r²SCAN run on In2Te [Cmcm], ε_biax = -1% in the (100) plane finished: lattice constant a = 4.431 Å, lattice constant b = 13.01 Å, lattice constant c = 6.311 Å, density = 6.522 g/cm³, mean distance to the nearest neighbour = 3.078 Å, shortest distance from Te to its first shell of neighbours = 3.064 Å [experiment: unstrained In2Te (phase not stated): density = 6.47 g/cm³]
GGA-PBEsol run on ZnNb2Hf2 [I4/mmm] finished: lattice constant a = 3.324 Å, lattice constant c = 16.53 Å, density = 11.06 g/cm³, mean distance to the nearest neighbour = 2.829 Å, mean distance from Zn to its 14 nearest neighbours = 3.069 Å
GGA-PBEsol run on Al3Co4Ti [I4/mmm] finished: lattice constant a = 4.028 Å, lattice constant c = 11.43 Å, density = 6.526 g/cm³, mean distance to the nearest neighbour = 2.460 Å
r²SCAN run on half-Heusler PtHfGe [F-43m] finished: lattice constant a = 6.127 Å, density = 12.88 g/cm³, mean distance to the nearest neighbour = 2.653 Å, shortest distance from Ge to its first shell of neighbours = 2.653 Å, longest distance from Ge to its first shell of neighbours = 2.653 Å
r²SCAN run on InS [Pnnm], -1% biaxial strain in the (100) plane finished: lattice constant a = 4.806 Å, lattice constant b = 10.55 Å, lattice constant c = 3.924 Å, density = 4.904 g/cm³, mean distance to the nearest neighbour = 2.520 Å, shortest distance from S to its first shell of neighbours = 2.520 Å [experiment: InS (orthorhombic, Pnnm): a = 4.451, b = 10.65, c = 3.946 Å (single crystal, 275 K, single-crystal X-ray diffraction, on the paper's own axes); unstrained InS (Pnnm): density = 5.18 g/cm³]
r²SCAN run on Al2MgO4 [Cmcm] finished: lattice constant a = 2.775 Å, lattice constant b = 9.170 Å, lattice constant c = 9.372 Å, density = 3.962 g/cm³, mean distance to the nearest neighbour = 1.899 Å [experiment: a = 2.798, b = 9.253, c = 9.446 Å (single crystal, single-crystal X-ray diffraction, on the paper's own axes); Al2MgO4 (spinel, Fd-3m): density = 3.55 g/cm³]
r²SCAN run on Cs2AuAs [Cmcm], -1.5% biaxial strain in the (001) plane finished: lattice constant a = 10.97 Å, lattice constant b = 7.701 Å, lattice constant c = 6.910 Å, density = 6.119 g/cm³, mean distance to the nearest neighbour = 3.080 Å, shortest distance from Au to its first shell of neighbours = 2.499 Å
r2SCAN+rVV10 run on Zr2S3Te [P3m1] finished: lattice constant a = 3.744 Å, lattice constant c = 12.26 Å, density = 4.532 g/cm³, mean distance to the nearest neighbour = 2.621 Å, shortest distance from S to its first shell of neighbours = 2.538 Å, longest distance from S to its first shell of neighbours = 2.584 Å
r²SCAN run on TiNb2C3 [Immm] finished: lattice constant a = 3.137 Å, lattice constant b = 4.433 Å, lattice constant c = 9.406 Å, density = 6.849 g/cm³, mean distance to the nearest neighbour = 2.199 Å
r²SCAN run on Ti3MoIr2 [Cmmm], +1% biaxial strain in the (001) plane finished: lattice constant a = 4.443 Å, lattice constant b = 13.28 Å, lattice constant c = 3.077 Å, density = 11.41 g/cm³, mean distance to the nearest neighbour = 2.680 Å, shortest distance from Ti to its first shell of neighbours = 2.657 Å
GGA-PBEsol run on Ni3PtGe2 [P4mm] finished: lattice constant a = 3.557 Å, lattice constant c = 6.068 Å, density = 11.17 g/cm³, mean distance to the nearest neighbour = 2.347 Å, mean distance from Ni to its 9 nearest neighbours = 2.529 Å
HSE run on Ga2Cs2As2O [C2/m] finished: lattice constant a = 12.31 Å, lattice constant b = 4.123 Å, lattice constant c = 8.597 Å, density = 5.024 g/cm³, mean distance to the nearest neighbour = 2.453 Å, β of the conventional cell = 120.1 °
r²SCAN run on CaOF [C2/m] finished: lattice constant a = 6.415 Å, lattice constant b = 3.940 Å, lattice constant c = 6.304 Å, density = 3.159 g/cm³, mean distance to the nearest neighbour = 2.063 Å, β of the conventional cell = 97.80 °
r²SCAN run on ordered HgSe0.75Te0.25 [R3m], ε_biax = +2.4% in the (11-20) plane finished: lattice constant a = 4.498 Å, lattice constant c = 44.57 Å, density = 7.631 g/cm³, mean distance to the nearest neighbour = 2.716 Å, shortest distance from Te to its first shell of neighbours = 2.816 Å, longest distance from Te to its first shell of neighbours = 2.873 Å
r²SCAN run on ordered Sn0.5Si0.5O2 [Cmmm] finished: lattice constant a = 6.254 Å, lattice constant b = 6.426 Å, lattice constant c = 2.950 Å, density = 5.903 g/cm³, mean distance to the nearest neighbour = 1.834 Å, shortest distance from Si to its first shell of neighbours = 1.753 Å
r²SCAN run on SnZr3 [Pm-3m] finished: lattice constant a = 4.467 Å, density = 7.309 g/cm³, mean distance to the nearest neighbour = 3.159 Å, mean distance from Zr to its 12 nearest neighbours = 3.159 Å